Simulation summary

LAK run on MoTe2, sheet finished: calculated largest eigenvalue gap in the neighborhood of the Fermi level = 1.103 eV, calculated E_LUMO − E_HOMO = 1.103 eV
HSE06 run on RaSrBr4 (R-3m), neutral Br vacancy defect (4-fold site), cell size N_atoms = 24 finished: calculated largest eigenvalue gap in the neighborhood of the Fermi level = 3.670 eV, calculated E_LUMO − E_HOMO = 0.703 eV, total spin magnetic moment of the cell = 1 μB, highest spin moment of any atom = 0.023 μB
DD-PBE0 run on ilmenite NiTiO3 (R-3) (remark: not the ground state) finished: calculated largest eigenvalue gap in the neighborhood of the Fermi level = 2.925 eV, calculated E_LUMO − E_HOMO = 2.925 eV, highest spin moment of any atom = 1.659 μB [measured: ordered moment 2.25 μB (for Ni)]
HSE06 run on Cu2ZnSiS2Te2 (C2), Se substituting for Te, 1 in 8 finished: calculated largest eigenvalue gap in the neighborhood of the Fermi level = 1.782 eV, calculated E_LUMO − E_HOMO = 1.782 eV
r²SCAN+rVV10 run on K2CrOF5 (C2/c), neutral interstitial He, cell size N_atoms = 36 finished: calculated largest eigenvalue gap in the neighborhood of the Fermi level = 1.686 eV, calculated E_LUMO − E_HOMO = 1.686 eV
DD-RSH-CAM run on Rb2SnAs2 (Ibam), Te dopant on an As site, 1 in every 12 substituted finished: calculated largest eigenvalue gap in the neighborhood of the Fermi level = 0.852 eV, calculated E_LUMO − E_HOMO = 0.762 eV, total spin magnetic moment of the cell = 1 μB, highest spin moment of any atom = 0.143 μB
HSE06 run on Ga8As3Sb5 (Amm2), neutral Ga vacancy (site 2 of 6), 32-atom cell finished: calculated largest eigenvalue gap in the neighborhood of the Fermi level = 0.445 eV, calculated E_LUMO − E_HOMO = 0.000 eV
r²SCAN+D3(BJ) run on FrCuCl3 (C2/c) finished: calculated largest eigenvalue gap in the neighborhood of the Fermi level = 3.532 eV, calculated E_LUMO − E_HOMO = 0.872 eV
LDA+U run on Ba3Sc2Cu2O5S2 (I4/mmm), neutral Sc-on-Cu antisite, 28-atom cell finished: calculated largest eigenvalue gap in the neighborhood of the Fermi level = 2.345 eV, calculated E_LUMO − E_HOMO = 0.000 eV [measured: undoped Ba3Sc2Cu2O5S2 (I4/mmm): band gap 3.27 eV (powder, diffuse reflectance)]
HSE06 run on MgIn2Se4 (I-42m), S dopant on a Se site, S doping level: 3.12% finished: calculated largest eigenvalue gap in the neighborhood of the Fermi level = 2.003 eV, calculated E_LUMO − E_HOMO = 2.003 eV
r²SCAN+rVV10 run on ordered K0.5Na0.5TlBr2 (P2/m), Pb dopant on a Tl site (site 1 of 2), 1 in every 8 substituted finished: calculated largest eigenvalue gap in the neighborhood of the Fermi level = 1.878 eV, calculated E_LUMO − E_HOMO = 0.691 eV
HSE06 run on ordered In0.5Ga0.5As (I-42d), Ge dopant on a Ga site, Ge doping level: 25% finished: calculated largest eigenvalue gap in the neighborhood of the Fermi level = 0.208 eV, calculated E_LUMO − E_HOMO = 0.000 eV [measured: In0.5Ga0.5As (alloy, F-43m): band gap 0.72 eV (polycrystal, 300 K, direct, n = 5e16 to 2.5e18 cm-3, photoconductivity)]
HSE06 run on MgY2O4 (Imma), Hf dopant on an Y site (6-fold site), 1 in every 8 substituted finished: calculated largest eigenvalue gap in the neighborhood of the Fermi level = 4.949 eV, calculated E_LUMO − E_HOMO = 0.000 eV
HSE06 run on Hg3Zn4S7 (I-4m2), neutral Hg vacancy defect (site 1 of 2), cell size N_atoms = 28 (remark: doubtful: a hybrid seldom loses a moment, so this one has probably kept a false state from its start) finished: calculated largest eigenvalue gap in the neighborhood of the Fermi level = 1.860 eV, calculated E_LUMO − E_HOMO = 0.000 eV, total spin magnetic moment of the cell = 0.000 μB, highest spin moment of any atom = 0.001 μB
DD-r²SCANH run on Pb4Cd3SnSe8 (Pm), neutral Se vacancy (site 8 of 8), 32-atom cell finished: calculated largest eigenvalue gap in the neighborhood of the Fermi level = 0.737 eV, calculated E_LUMO − E_HOMO = 0.737 eV
HSE06 run on TaCoSi (F-43m), Hf dopant on a Ta site, 1 in every 8 substituted finished: calculated largest eigenvalue gap in the neighborhood of the Fermi level = 1.687 eV, calculated E_LUMO − E_HOMO = 0.000 eV
EV93 run on Ba3Ti2MnO9 (P-3m1), neutral Ba vacancy (site 2 of 2), 30-atom cell finished: calculated largest eigenvalue gap in the neighborhood of the Fermi level = 1.086 eV, calculated E_LUMO − E_HOMO = 0.000 eV
HSE06 run on Ga6PAs5 (P-4m2), neutral Ga vacancy (site 3 of 3), 24-atom cell finished: calculated largest eigenvalue gap in the neighborhood of the Fermi level = 1.153 eV, calculated E_LUMO − E_HOMO = 0.000 eV
r2SCAN run on Sr2OBr2 (Ibam), P dopant on an O site, 1 in every 6 substituted finished: calculated largest eigenvalue gap in the neighborhood of the Fermi level = 1.345 eV, calculated E_LUMO − E_HOMO = 0.845 eV
HSE06 run on ordered Ga0.4Al0.6As0.8Sb0.2 (Imm2), neutral interstitial H, cell size N_atoms = 30 finished: calculated largest eigenvalue gap in the neighborhood of the Fermi level = 1.333 eV, calculated E_LUMO − E_HOMO = 0.000 eV
OFR2 run on ZnSnPAs (I212121), Te substituting for As, 1 in 8 finished: calculated largest eigenvalue gap in the neighborhood of the Fermi level = 0.369 eV, calculated E_LUMO − E_HOMO = 0.000 eV
rev-vdW-DF2 run on Sr2OTe (Cmcm) finished: calculated largest eigenvalue gap in the neighborhood of the Fermi level = 1.443 eV, calculated E_LUMO − E_HOMO = 1.443 eV
HSE06 run on CaScCuS2Te (Cmcm), neutral Ca vacancy defect, cell size N_atoms = 36 finished: calculated largest eigenvalue gap in the neighborhood of the Fermi level = 0.974 eV, calculated E_LUMO − E_HOMO = 0.000 eV
r²SCAN+D3(BJ)-ATM run on Ba2LaTaO6 (R-3) finished: calculated largest eigenvalue gap in the neighborhood of the Fermi level = 4.220 eV, calculated E_LUMO − E_HOMO = 4.220 eV
HSE06 run on ordered In0.5Al0.5P0.75As0.25 (Cm) finished: calculated largest eigenvalue gap in the neighborhood of the Fermi level = 1.798 eV, calculated E_LUMO − E_HOMO = 1.798 eV
HSE06 run on KNaLaNbO5 (P4/nmm), Sn dopant on a Nb site, 1 in every 4 substituted finished: calculated largest eigenvalue gap in the neighborhood of the Fermi level = 4.184 eV, calculated E_LUMO − E_HOMO = 0.751 eV, total spin magnetic moment of the cell = 1 μB, highest spin moment of any atom = 0.237 μB
GW (G₀W₀@r²SCAN) run on CuCNS (P63mc), I dopant on a S site, 1 in every 8 substituted finished: calculated largest eigenvalue gap in the neighborhood of the Fermi level = 1.831 eV, calculated E_LUMO − E_HOMO = 1.301 eV [measured: undoped CuCNS (P63mc): band gap 3.6 eV]
HSE06 run on Ba3In2O5Se (P4/mmm), neutral Ba interstitial, 33-atom cell finished: calculated largest eigenvalue gap in the neighborhood of the Fermi level = 1.543 eV, calculated E_LUMO − E_HOMO = 0.774 eV
mBJ run on ordered Sn0.3Ge0.3Si0.4 (Cm) finished: calculated largest eigenvalue gap in the neighborhood of the Fermi level = 0.577 eV, calculated E_LUMO − E_HOMO = 0.577 eV
AM05 run on Sr2ZnWO6 (I4/m), K substituting for Sr, 1 in 6 (remark: doubtful: the moment doesn't fit the electron count, so bands are partly filled on this k-mesh) finished: calculated largest eigenvalue gap in the neighborhood of the Fermi level = 3.087 eV, calculated E_LUMO − E_HOMO = 0.000 eV
HSE06 run on Pb3Sn2S4Se (C2), Bi dopant on a Pb site (site 3 of 3), 1 in every 15 substituted (remark: doubtful: the cells may differ in a second way, such as a distortion that only some of them made, so their differences needn't come from the stated change) finished: calculated largest eigenvalue gap in the neighborhood of the Fermi level = 0.399 eV
r²SCAN+D3(BJ) run on B4PAsSb2 (I-42m) finished: calculated largest eigenvalue gap in the neighborhood of the Fermi level = 0.847 eV, calculated E_LUMO − E_HOMO = 0.847 eV